Calculated properties

TiSi (Cmmm) / PBE / electronic density of states near the Fermi level (within about 0.2 eV): 0.542 states/eV per atom / average Fermi velocity: 4.408 10⁵ m/s
WZ indium monophosphide, at a pressure of 0.5 GPa / HSE06 / calculated minimum vertical band gap: 1.317 eV; vs experiment: InP (P63mc): band gap = 1.42 eV (nanostructure, 300 K, photoluminescence)